Calculated properties

r2SCAN+rVV10 with HSE06 band edges gives the cubic Cu3TaSe4(110)/cubic AlSb(110) heterojunction a valence band step from the substrate to the film of -0.755 eV and a conduction band step from the substrate to the film of 0.0857 eV.
r2SCAN+rVV10 predicts that a film of fcc Au(100) on sulvanite-type Cu3TaTe4(100) (remark: this method failed a lab check: work of separation) has a separation work of 1.18 J/m^2.
HSE06 + SOC predicts that the GaSb0.375As0.625/GaSb interface, strained to GaAs0.375Sb0.625 (001) has a conduction band step from the first layer to the second layer of 0.556 eV, a valence band step from the second layer to the first layer of -0.386 eV, a computed band gap E_g of the first layer of 0.525 eV and a computed band gap E_g of the second layer of 0.696 eV.
r2SCAN+rVV10 predicts that I4/mmm La2BiO2(101) on P-4m2 AlInAs2(100) [zincblende (110)] (remark: this method failed a lab check: work of separation) has a separation work of 0.933 J/m^2.
an optimally tuned hybrid with spin-orbit coupling gives CuSrSF (P4/nmm, no. 129) a computed E_gap of 3.45 eV. When CuSrSF (P4/nmm) is measured, the band gap is 3.1 eV.
r2SCAN+rVV10 predicts that a film of InSe(0001) [P-6m2] on orthorhombic ScAlN2(010) [wurtzite (10-10)] has a separation work of 0.631 J/m^2, a shortest film–substrate distance of 3.04 angstrom and an interface dipole of 0.631 eV.
r2SCAN+rVV10 predicts that a film of bcc Na(110) on L12 ScRh3(110), lattice match 4 has a separation work of 1.70 J/m^2, a shortest film–substrate distance of 2.83 angstrom and a contact potential difference Φ(film) − Φ(substrate) of -1.49 eV.
r2SCAN+rVV10 with HSE06 band edges predicts that the cubic AlP(110)/cubic Rb2S(110) heterojunction, lattice match 2 has a valence band step from the substrate to the film of 0.279 eV and a conduction band step from the substrate to the film of -0.416 eV.
r2SCAN+rVV10 predicts that R-3m LiCoO2(10-14) on P-3m1 MgBr2(0001) has a separation work of 0.283 J/m^2, a shortest film–substrate distance of 3.13 angstrom and an interface dipole of 0.247 eV.
r2SCAN+rVV10 with HSE06 band edges predicts that Pmc21 AlInN2(100) [wurtzite (11-20)] on P21/c ZnAs2(100) has a valence band step from the substrate to the film of -1.79 eV and a conduction band step from the substrate to the film of -0.152 eV.
r2SCAN+rVV10 predicts that a film of β-Mo2N(001) on cubic AlP(110) has a shortest film–substrate distance of 1.96 angstrom and an interface dipole of -1.09 eV.
r2SCAN+rVV10 predicts that P-4m2 HgCdTe2(100) [zincblende (110)] on P-43m Cu3TaTe4(110) has a separation work of 0.515 J/m^2, a shortest film–substrate distance of 2.48 angstrom and an interface dipole of 0.247 eV.
r2SCAN+rVV10 with HSE06 band edges predicts that Pm-3m CsPbBr3(110) on Pmc21 ScAlN2(010) [wurtzite (10-10)] has a valence band step from the substrate to the film of 0.774 eV and a conduction band step from the substrate to the film of -2.41 eV.
r²SCAN gives V3C (Cmcm, no. 63) a magnetic moment of 0.00 Bohr magnetons per atom.
r2SCAN+rVV10 with HSE06 band edges predicts that the orthorhombic Ba2ZnAs2(010)/scheelite-type HfGeO4(112) heterojunction, lattice match 2 has a valence band step from the substrate to the film of 2.42 eV and a conduction band step from the substrate to the film of -2.71 eV.
r2SCAN+rVV10 with HSE06 band edges gives the tetragonal Sr2TiO4(001)/cubic InP(100) heterojunction a valence band step from the substrate to the film of -2.32 eV and a conduction band step from the substrate to the film of -0.166 eV.